Computed values

Within rev-vdW-DF2, trigonal SnMoSe₄ [P3m1] (at 4 GPa) is found to have a mean atomic volume of 21.5 Å3/atom.

Within RPBE, rhombohedral ordered GaP₀.₇₅As₀.₂₅ [R-3m] (on the lattice of In4P3As) is found to have a DOS within ~0.2 eV of EF of 0.558 states/eV per atom.

Within PBE+D3(BJ), hexagonal NbSe₂ [P6₃/mmc] (at 2 GPa) is found to have a computed band gap of 0.00 eV. When NbSe2 (P63/mmc) at ambient pressure is measured, the band gap is 0 eV (a metal, no gap).

Within hybrid DFT (HSE06), a freestanding sheet of ordered GaTe₀.₅Se₀.₅ (+4.5% uniaxial strain along a shortest lattice vector, other dimensions held) (remark: doubtful) is found to have an ionization potential of 6.20 eV.

Within DFT (LDA), TiGeSi2N4O2 [P1] (-1.2% uniaxial strain along [010]) is found to have a computed band gap of 2.52 eV.

Within DFT (PBE), orthorhombic Co₃Au₃Al₂ [Fmmm] is found to have a computed band gap of 0.00 eV.

Within DFT (PBE), SiO2 [Ima2] (+4.5% shear strain between [001] and [100]) is found to have an average nearest-neighbour interatomic distance of 1.631 Å, a minimum distance from Si to its nearest neighbors of 1.625 Å and a longest Si bond length in the first coordination shell of 1.643 Å.

Within HSE06@PBE, monoclinic MgSnGe₂O₄ [Cm] is found to have a computed band gap of 1.92 eV.

Within DFT (PBEsol), monoclinic TaNbNi₂Al₄ [Cm] (at 2.5 GPa) is found to have a computed band gap of 0.00 eV.

wurtzite SiGe [P63mc] (-4.5% uniaxial strain along [11-20]) was studied in Tersoff (force field), where its ΔE vs. the undeformed cell equals 19.34 meV per atom and its uniaxial stress σ (positive in tension) equals -6.235 GPa.

wurtzite GaAs was studied in hybrid DFT (HSE06), where its computed band gap equals 1.28 eV. In experiments on GaAs (phase not stated), the band gap is 1.42 eV (crystalline material).

B1 MgO was studied in PBE+SOC, where its Poisson's ratio (Voigt–Reuss–Hill average) equals 0.188, its polycrystalline longitudinal elastic wave velocity vl equals 9.455 km/s, its S-wave velocity of the polycrystalline material equals 5.860 km/s and its Debye temperature from elastic constants equals 906.1 K. When it is measured, the Poisson's ratio is 0.18 (cubic), the longitudinal speed of sound is 9.771 km/s (polycrystal, 99.95% dense, 295 K, ultrasonic interferometry), the transverse speed of sound is 6.01 km/s (periclase, 298 K, isotropic average from elastic moduli) and the Debye temperature is 946 K (limit as T approaches 0 K).

cubic ordered Al₀.₇₅In₀.₂₅P [P-43m] was studied in DFT (PBEsol), where its computed band gap equals 1.64 eV.

Within DFT (LDA), α-NiS [P6₃/mmc] (+2.4% biaxial strain in the (0001) plane, other dimensions held) is found to have a DOS within ~0.2 eV of EF of 0.658 states/eV per atom, a Fermi-surface average of vF of 3.609 10⁵ m/s, a ΔE vs. the undeformed cell of 16.92 meV per atom and an average of the two in-plane principal stresses (tension taken as positive) of 8.450 GPa.

zinc-blende ZnS (-2% biaxial strain in the (111) plane) was studied in Stillinger-Weber (force field), where its mean atomic volume equals 19.4 Å3/atom. Measurements on unstrained ZnS (F-43m) find a volume of 19.78 Å³/atom (diffraction).

sphalerite ZnSe (-1.5% biaxial strain in the (110) plane) was studied in DFT (PBE), where its computed band gap equals 1.17 eV. In experiments on ZnSe (F-43m), the band gap is 2.7 eV (p-type).

Within DFT (r2SCAN), cubic Mo [Im-3m] (at 1.5 GPa) is found to have a mean atomic volume of 15.6 Å3/atom. In the lab, Mo (Im-3m) at ambient pressure shows a volume of 15.59 Å³/atom (diffraction).

InSb [F-43m] (on the lattice of GaSb) was studied in LDA+SOC, where its computed minimum direct band gap equals 0.341 eV. Measurements on unstrained InSb (sphalerite, F-43m) find a band gap of 0.17 eV (300 K, direct).

Within SevenNet-0 (machine-learned potential), monoclinic YLuSi₂O₇ [C2] is found to have a B0 of 142 GPa.

Within rev-vdW-DF2, In3AlB2N6 [Amm2] is found to have a formation energy from the elements of 0.34 eV/atom.

Within DFT (PBE), tetragonal Ba₂Fe₂OS₂F₂ [I4/mmm] (-2.4% uniaxial strain along [001]) is found to have a largest local spin magnetic moment μ_spin of 3.494 μB.

Within GFN1-xTB (tight binding), trigonal Ga₂AlAs₃ [P3m1] is found to have a mean atomic volume of 23.2 Å3/atom.

Within DFT (PBE), rhombohedral Li₁₆Nb₂N₈O [R-3] (+1.5% biaxial strain in the (11-20) plane) is found to have a ΔE vs. the undeformed cell of 2.121 meV per atom and an average of the two in-plane principal stresses (tension taken as positive) of 2.343 GPa.

monoclinic ordered MoS₁.₂₅Se₀.₇₅ [Cm] (-3.6% biaxial strain in the (100) plane, other dimensions held) was studied in HSE06@PBE, where its computed band gap equals 1.17 eV.